Calculations on tin cadmium sulfide (SnCdS$_{2}$) [P$\bar{6}$m2, #187] (on the lattice of SnHgS2) with optB88-vdW yield a calculated lowest direct bandgap of 0.416 eV.

With DFT (PBE), we obtain for Na$_{2}$CaNI [P4/mmm, #123] (-3% uniaxial strain along [100]) (remark: doubtful: the gap is so narrow that the bands may be crossed or inverted) a calculated lowest direct bandgap of 0.029 eV.

With HSE06@PBE, we obtain for GaAl$_{2}$PAs$_{2}$ [P3m1, #156] a calculated lowest direct bandgap of 1.892 eV.

Calculations on lithium silver selenide (LiAgSe) [P4/nmm, #129] (-2% biaxial strain in the (001) plane) with PBE0 yield a calculated lowest direct bandgap of 2.664 eV.

Calculations on tetragonal Ru$_{2}$Si$_{3}$ with hybrid DFT (HSE06) yield a calculated lowest direct bandgap of 0.884 eV. As measured, it has a band gap of 0.44 eV (high-temperature, thermal gap).

With DFT (PBE), we obtain for rhombohedral double perovskite Ba$_{2}$BiTaO$_{6}$ (+2% biaxial strain in the (0001) plane, other dimensions held) a calculated lowest direct bandgap of 2.615 eV. When Ba2BiTaO6 (R-3) is measured, the band gap is 3.2 eV (film, 40 nm, optical absorption).

Calculations on lutetium hafnium oxide (Lu$_{2}$Hf$_{2}$O$_{7}$) [Fd$\bar{3}$m, #227] (on the lattice of Lu2Ti2O7) with DFT (PBEsol) yield a calculated lowest direct bandgap of 2.137 eV.

Calculations on GaAlAsSb [Pmm2, #25] with HSE06@PBE yield a calculated lowest direct bandgap of 0.794 eV.